HSE12s run on BeP2(001) surface (space group P21/c), film thickness 10.3 Å finished: theoretical energy gap = 0.7 eV
HISS run on Mg3Pd2In(110) surface (space group P4/mmm), film thickness 4.4 Å finished: theoretical energy gap = 0.0 eV
WC run on Ti3Ga, (111)-oriented film, slab thickness of about 9 Å finished: theoretical energy gap = 0.0 eV
GGA-PBEsol run on CaScCuSe3(010) surface (space group P21/m), film thickness 7.7 Å finished: theoretical energy gap = 1.4 eV
HSE06 run on PbSn4S5(100) surface (space group I4), film thickness 9.1 Å (remark: doubtful: the cells may differ in a second way, such as a distortion that only some of them made, so their differences needn't come from the stated change) finished: theoretical energy gap = 1.7 eV
GGA-PBEsol run on NiCuZnAl(110) surface (space group F-43m), film thickness 8.2 Å finished: theoretical energy gap = 0.0 eV
HISS run on Rh2Pd3, (0001) film, about 11 Å thick ({111} on the underlying cubic axes) finished: theoretical energy gap = 0.0 eV
HSE06 run on La2PTe (space group Pmmn) finished: theoretical energy gap = 0.0 eV
HSE06 run on CaIrCoSi2(100) surface (space group I-4m2), film thickness 5.9 Å finished: theoretical energy gap = 0.0 eV
r2SCAN+SOC run on MgZnIn(11-20) surface (space group P-6m2), film thickness 6.9 Å finished: theoretical energy gap = 0.0 eV
HSE06 run on V4Mo5 (space group C2/m), (110) surface, 3.7 Å film finished: theoretical energy gap = 0.0 eV
HSE06 run on PdPb2 (space group I4/mcm) finished: theoretical energy gap = 0.0 eV [expt.: band gap = 0 eV (C16, a metal, no gap)]
PBEsol+DMFT run on RuCo2Ni2Al5(110) surface (space group P4mm), film thickness 4.1 Å finished: theoretical energy gap = 0.0 eV
HSE12s run on Ba4Al (space group I4/m) finished: theoretical energy gap = 0.0 eV
HSE06 run on CsCu5Se3(100) surface (space group Pmma), film thickness 5.0 Å finished: theoretical energy gap = 1.3 eV [expt.: bulk CsCu5Se3 (Pmma): band gap = 1.4 eV (optical absorption)]
r2SCAN+D3(BJ) run on AgGeSeS2 (space group C2/m), free-standing 2D crystal, 1-layer finished: theoretical energy gap = 0.0 eV